First-principles data

Compound & Symmetry & Method & Result & measured \\
\hline
Ba4HfO6 & R-3c & DFT-r2SCAN & phonon frequency ω of the mode with the highest Raman intensity 78 cm^-1; area percentage of the strongest Raman peak 28; Raman efficiency dS/dΩ of the most intense line 33 ×10⁻⁹ per cm per sr; total Raman scattering efficiency 120 ×10⁻⁹ per cm per sr; average electronic permittivity εel 4.01 & - \\
ordered Mg0.5Cd0.5Te & R3m & r2SCAN+rVV10 and r2SCAN & phonon frequency ω of the mode with the highest Raman intensity 117 cm^-1; area percentage of the strongest Raman peak 53; Raman efficiency dS/dΩ of the most intense line 110 ×10⁻⁹ per cm per sr; total Raman scattering efficiency 210 ×10⁻⁹ per cm per sr; average electronic permittivity εel 6.08 & - \\
Na2Ca3Ta2O9 & R32 & DFT-r2SCAN & phonon frequency ω of the mode with the highest Raman intensity 832 cm^-1; area percentage of the strongest Raman peak 35; Raman efficiency dS/dΩ of the most intense line 77 ×10⁻⁹ per cm per sr; total Raman scattering efficiency 220 ×10⁻⁹ per cm per sr; average electronic permittivity εel 3.35 & - \\
high-temperature clinoenstatite (magnesium metasilicate) & - & DFT-r2SCAN & phonon frequency ω of the mode with the highest Raman intensity 671 cm^-1; area percentage of the strongest Raman peak 21; Raman efficiency dS/dΩ of the most intense line 14 ×10⁻⁹ per cm per sr; total Raman scattering efficiency 67 ×10⁻⁹ per cm per sr; average electronic permittivity εel 2.68 & MgSiO3 (Pbca): electronic permittivity = 2.69 (along b, 60 K, polarised infrared reflectance) \\
tetrarooseveltite (bismuth arsenate) & - & DFT-r2SCAN & phonon frequency ω of the mode with the highest Raman intensity 808 cm^-1; area percentage of the strongest Raman peak 37; Raman efficiency dS/dΩ of the most intense line 380 ×10⁻⁹ per cm per sr; total Raman scattering efficiency 1000 ×10⁻⁹ per cm per sr; average electronic permittivity εel 4.97 & - \\
M-LiO8Ta3 & - & DFT-r2SCAN & phonon frequency ω of the mode with the highest Raman intensity 562 cm^-1; area percentage of the strongest Raman peak 25; Raman efficiency dS/dΩ of the most intense line 370 ×10⁻⁹ per cm per sr; total Raman scattering efficiency 1500 ×10⁻⁹ per cm per sr; average electronic permittivity εel 4.72 & - \\
AgBi5S8 & F-43m & r2SCAN+rVV10 and r2SCAN & phonon frequency ω of the mode with the highest Raman intensity 261 cm^-1; area percentage of the strongest Raman peak 26; Raman efficiency dS/dΩ of the most intense line 8600 ×10⁻⁹ per cm per sr; total Raman scattering efficiency 33000 ×10⁻⁹ per cm per sr; average electronic permittivity εel 9.48 & - \\
BaS4Y2 & Pnma & r2SCAN+rVV10 and r2SCAN & phonon frequency ω of the mode with the highest Raman intensity 287 cm^-1; area percentage of the strongest Raman peak 17; Raman efficiency dS/dΩ of the most intense line 110 ×10⁻⁹ per cm per sr; total Raman scattering efficiency 660 ×10⁻⁹ per cm per sr; average electronic permittivity εel 5.48 & - \\
K2O2Pd & Immm & DFT-r2SCAN & phonon frequency ω of the mode with the highest Raman intensity 520 cm^-1; area percentage of the strongest Raman peak 35; Raman efficiency dS/dΩ of the most intense line 150 ×10⁻⁹ per cm per sr; total Raman scattering efficiency 430 ×10⁻⁹ per cm per sr; average electronic permittivity εel 4.03 & - \\
BiO3Y & Pnma & DFT-r2SCAN & phonon frequency ω of the mode with the highest Raman intensity 470 cm^-1; area percentage of the strongest Raman peak 35; Raman efficiency dS/dΩ of the most intense line 740 ×10⁻⁹ per cm per sr; total Raman scattering efficiency 2100 ×10⁻⁹ per cm per sr; average electronic permittivity εel 5.10 & - \\
ZnSnAsP & Cc & DFT-r2SCAN & phonon frequency ω of the mode with the highest Raman intensity 209 cm^-1; area percentage of the strongest Raman peak 26; Raman efficiency dS/dΩ of the most intense line 7100 ×10⁻⁹ per cm per sr; total Raman scattering efficiency 27000 ×10⁻⁹ per cm per sr; average electronic permittivity εel 11.92 & - \\
Ag2MgF8 & P21/c & DFT-r2SCAN & phonon frequency ω of the mode with the highest Raman intensity 549 cm^-1; area percentage of the strongest Raman peak 57; Raman efficiency dS/dΩ of the most intense line 1400 ×10⁻⁹ per cm per sr; total Raman scattering efficiency 2500 ×10⁻⁹ per cm per sr; average electronic permittivity εel 2.91 & - \\
strontium chlorovanadate (Sr5V3O12Cl) & P63/m & DFT-r2SCAN & phonon frequency ω of the mode with the highest Raman intensity 874 cm^-1; area percentage of the strongest Raman peak 26; Raman efficiency dS/dΩ of the most intense line 130 ×10⁻⁹ per cm per sr; total Raman scattering efficiency 520 ×10⁻⁹ per cm per sr; average electronic permittivity εel 3.33 & - \\
orthorhombic GeS & Pnma & r2SCAN+rVV10 and r2SCAN & phonon frequency ω of the mode with the highest Raman intensity 242 cm^-1; area percentage of the strongest Raman peak 47; Raman efficiency dS/dΩ of the most intense line 17000 ×10⁻⁹ per cm per sr; total Raman scattering efficiency 36000 ×10⁻⁹ per cm per sr; average electronic permittivity εel 10.62 & electronic permittivity = 14.8 (along c) \\
Ga2Se2Te & I41md & r2SCAN+rVV10 and r2SCAN & phonon frequency ω of the mode with the highest Raman intensity 164 cm^-1; area percentage of the strongest Raman peak 63; Raman efficiency dS/dΩ of the most intense line 3700 ×10⁻⁹ per cm per sr; total Raman scattering efficiency 5900 ×10⁻⁹ per cm per sr; average electronic permittivity εel 6.44 & - \\
Al2Ga2GeO8 & C2/m & DFT-r2SCAN & phonon frequency ω of the mode with the highest Raman intensity 845 cm^-1; area percentage of the strongest Raman peak 22; Raman efficiency dS/dΩ of the most intense line 32 ×10⁻⁹ per cm per sr; total Raman scattering efficiency 140 ×10⁻⁹ per cm per sr; average electronic permittivity εel 3.31 & - \\
KAg2SbS4 & I-42m & r2SCAN+rVV10 and r2SCAN & phonon frequency ω of the mode with the highest Raman intensity 353 cm^-1; area percentage of the strongest Raman peak 59; Raman efficiency dS/dΩ of the most intense line 12000 ×10⁻⁹ per cm per sr; total Raman scattering efficiency 20000 ×10⁻⁹ per cm per sr; average electronic permittivity εel 6.06 & - \\
InSSb & C2/m & r2SCAN+rVV10 and r2SCAN & phonon frequency ω of the mode with the highest Raman intensity 188 cm^-1; area percentage of the strongest Raman peak 33; Raman efficiency dS/dΩ of the most intense line 5800 ×10⁻⁹ per cm per sr; total Raman scattering efficiency 18000 ×10⁻⁹ per cm per sr; average electronic permittivity εel 8.23 & - \\
dehydrated natrolite (Al2Na2O10Si3) & C2 & DFT-r2SCAN & phonon frequency ω of the mode with the highest Raman intensity 478 cm^-1; area percentage of the strongest Raman peak 14; Raman efficiency dS/dΩ of the most intense line 11 ×10⁻⁹ per cm per sr; total Raman scattering efficiency 78 ×10⁻⁹ per cm per sr; average electronic permittivity εel 2.39 & - \\
gamma-eucryptite (AlLiO4Si) & - & DFT-r2SCAN & phonon frequency ω of the mode with the highest Raman intensity 472 cm^-1; area percentage of the strongest Raman peak 15; Raman efficiency dS/dΩ of the most intense line 9.1 ×10⁻⁹ per cm per sr; total Raman scattering efficiency 62 ×10⁻⁹ per cm per sr; average electronic permittivity εel 2.46 & - \\
Au2BaGeS2Se2 & C2 & r2SCAN+rVV10 and r2SCAN & phonon frequency ω of the mode with the highest Raman intensity 235 cm^-1; area percentage of the strongest Raman peak 32; Raman efficiency dS/dΩ of the most intense line 4700 ×10⁻⁹ per cm per sr; total Raman scattering efficiency 15000 ×10⁻⁹ per cm per sr; average electronic permittivity εel 6.81 & - \\
In2SnO5 & Cmcm & DFT-r2SCAN & phonon frequency ω of the mode with the highest Raman intensity 464 cm^-1; area percentage of the strongest Raman peak 16; Raman efficiency dS/dΩ of the most intense line 29 ×10⁻⁹ per cm per sr; total Raman scattering efficiency 180 ×10⁻⁹ per cm per sr; average electronic permittivity εel 3.89 & - \\
ClH3Li4O3 & P21/m & DFT-r2SCAN & phonon frequency ω of the mode with the highest Raman intensity 3791 cm^-1; area percentage of the strongest Raman peak 33; Raman efficiency dS/dΩ of the most intense line 40 ×10⁻⁹ per cm per sr; total Raman scattering efficiency 120 ×10⁻⁹ per cm per sr; average electronic permittivity εel 2.25 & - \\
AgC5O3NH4S & C2 & r2SCAN+rVV10 and r2SCAN & phonon frequency ω of the mode with the highest Raman intensity 1136 cm^-1; area percentage of the strongest Raman peak 12; Raman efficiency dS/dΩ of the most intense line 150 ×10⁻⁹ per cm per sr; total Raman scattering efficiency 1300 ×10⁻⁹ per cm per sr; average electronic permittivity εel 3.20 & - \\
2H-aluminum phosphide & - & DFT-r2SCAN & phonon frequency ω of the mode with the highest Raman intensity 433 cm^-1; area percentage of the strongest Raman peak 53; Raman efficiency dS/dΩ of the most intense line 120 ×10⁻⁹ per cm per sr; total Raman scattering efficiency 220 ×10⁻⁹ per cm per sr; average electronic permittivity εel 7.38 & AlP (zincblende, F-43m): electronic permittivity = 7.6 (300 K) \\
hcp ruthenium & P63/mmc & DFT-r2SCAN & phonon frequency ω of the mode with the highest Raman intensity 198 cm^-1 & - \\
Ba2NbO6Tb & I4/m & DFT-r2SCAN & phonon frequency ω of the mode with the highest Raman intensity 797 cm^-1; area percentage of the strongest Raman peak 25; Raman efficiency dS/dΩ of the most intense line 78 ×10⁻⁹ per cm per sr; total Raman scattering efficiency 310 ×10⁻⁹ per cm per sr; average electronic permittivity εel 4.47 & - \\
La4N2STe2 & C2/m & r2SCAN+rVV10 and r2SCAN & phonon frequency ω of the mode with the highest Raman intensity 545 cm^-1; area percentage of the strongest Raman peak 23; Raman efficiency dS/dΩ of the most intense line 1100 ×10⁻⁹ per cm per sr; total Raman scattering efficiency 4700 ×10⁻⁹ per cm per sr; average electronic permittivity εel 7.64 & - \\
KMgO9P3 & P-6c2 & DFT-r2SCAN & phonon frequency ω of the mode with the highest Raman intensity 1188 cm^-1; area percentage of the strongest Raman peak 29; Raman efficiency dS/dΩ of the most intense line 37 ×10⁻⁹ per cm per sr; total Raman scattering efficiency 130 ×10⁻⁹ per cm per sr; average electronic permittivity εel 2.34 & - \\
As2SSe2 & C2/m & r2SCAN+rVV10 and r2SCAN & phonon frequency ω of the mode with the highest Raman intensity 50 cm^-1; area percentage of the strongest Raman peak 30; Raman efficiency dS/dΩ of the most intense line 88000 ×10⁻⁹ per cm per sr; total Raman scattering efficiency 290000 ×10⁻⁹ per cm per sr; average electronic permittivity εel 14.41 & - \\
AlNO2Zn2 & Cmc21 & DFT-r2SCAN & phonon frequency ω of the mode with the highest Raman intensity 359 cm^-1; area percentage of the strongest Raman peak 25; Raman efficiency dS/dΩ of the most intense line 31 ×10⁻⁹ per cm per sr; total Raman scattering efficiency 120 ×10⁻⁹ per cm per sr; average electronic permittivity εel 4.13 & - \\
AlCNSi & P3m1 & DFT-r2SCAN & phonon frequency ω of the mode with the highest Raman intensity 703 cm^-1; area percentage of the strongest Raman peak 23; Raman efficiency dS/dΩ of the most intense line 25 ×10⁻⁹ per cm per sr; total Raman scattering efficiency 110 ×10⁻⁹ per cm per sr; average electronic permittivity εel 5.36 & - \\